## tetragonal Ba2HfNbO6 (P4/mmm, tetragonal)
SevenNet-0 (machine-learned potential) results
elastic constant C44: 67.84 GPa

## 2H-SiC (P63mc)
SevenNet-l3i5 (machine-learned potential) results
bulk modulus: 216 GPa
experiment: SiC (phase not stated): bulk modulus = 217 GPa (ceramic, hot-pressed)

## monoclinic CdMnPI (Cm, monoclinic), -1% isotropic strain within the (001) plane
PBEsol results
lattice constant a: 6.559 Å
lattice constant b: 3.903 Å
density: 5.772 g/cm³
mean distance to the nearest neighbour: 2.494 Å
shortest distance from P to its first shell of neighbours: 2.332 Å
strain normal to the (001) plane: 0.750 %

## tetragonal LaAgSb2 (P4/nmm, tetragonal), +2.4% isotropic strain within the (100) plane
PBEsol results
remark: doubtful
energy relative to the unstrained cell: 10.18 meV/atom

## cubic VRuSi (F-43m, cubic), fixed VNiSi cell
PBEsol results
mean distance to the nearest neighbour: 2.347 Å
mean distance from the Ru site to its 8 nearest neighbours: 2.347 Å

## tetragonal ordered Sc0.5In0.5N (P4/mmm, tetragonal)
MACE-MPA-0 (machine-learned potential) results
remark: without LO-TO splitting
highest zone-center phonon: 467 cm-1

## monoclinic ordered Sn0.5Si0.5O2 (Pc, monoclinic), +3% isotropic strain within the (001) plane
HSE06@PBE results
calculated smallest direct gap: 5.164 eV

## trigonal ordered ZnS0.5Te0.5 (P3m1, trigonal), P3m1 ordered phase, 38% dissimilar pairs
PBE results
energy relative to the P3m1 order with 25% unlike pairs: 2.400 meV/atom

## tetragonal ordered Sc0.8Al0.2N (I4/mmm, tetragonal)
SevenNet-l3i5+D3(BJ) (machine-learned potential) results
formation energy: -1.9 eV/atom

## GeSi2N4 (Pm)
HSE06@PBE results
calculated band gap: 5.2 eV

## tetragonal HfCr2N3 (I4/mmm, tetragonal)
MACE-MPA-0 (machine-learned potential) results
shear modulus (Hill average): 62.20 GPa
Young's modulus (Hill average): 167.1 GPa
elastic constant C11: 358.4 GPa
elastic constant C12: 193.0 GPa
elastic constant C13: 134.0 GPa
elastic constant C33: 158.5 GPa

## hexagonal ScGaO3 (P6_3/mmc, hexagonal), +2.4% isotropic strain within the (11-20) plane
PET-OMat-S (machine-learned potential) results
energy relative to the unstrained cell: 11.25 meV/atom
mean in-plane stress, positive in tension: 6.564 GPa

## orthorhombic Mg2Pb3S4Se (Imm2, orthorhombic)
PET-OMat-S (machine-learned potential) results
volume: 24 Å³/atom

## h-BN (P63/mmc), at 3 GPa
HSE06@PBE results
calculated smallest direct gap: 4.583 eV
experiment: BN (hexagonal (h-BN), P63/mmc): smallest direct gap = 6.45 eV (film, doped, 300 K, photocurrent excitation spectroscopy)

## hexagonal-diamond Ge (P63/mmc)
PET-MAD-S 1.6 (machine-learned potential) results
volume: 23 Å³/atom
experiment: Ge (Fd-3m): volume = 22.64 Å³/atom (298 K, diffraction)

## Si3C5, two-dimensional structure, strained +0.8% along both in-plane axes
GFN1-xTB (tight binding) results
energy relative to the unstrained cell: 1.500 meV/atom
mean in-plane stress, positive in tension: 1.757 N/m